DFT results

[HSE03] tetragonal ZnGa2GeN4 in I-42m, No. 121: calculated smallest direct gap = 2.762 eV; vs measured: ZnGa2GeN4 (alloy, P63mc): band gap 3.02 eV
[DFT-HSE06] orthorhombic diphosphorus trioxide (P2O3) in Fdd2, No. 43: calculated smallest direct gap = 5.417 eV
[DFT-HSE06] anatase TiO2 in I41/amd, +1% biaxial strain in the (100) plane: calculated smallest direct gap = 3.947 eV; vs measured: unstrained TiO2 (anatase, I41/amd): smallest direct gap 3.5 eV
[r²SCAN0] SrAl2O4 in P21/m: calculated smallest direct gap = 7.612 eV; vs measured: SrAl2O4 (P21): band gap 6.5 eV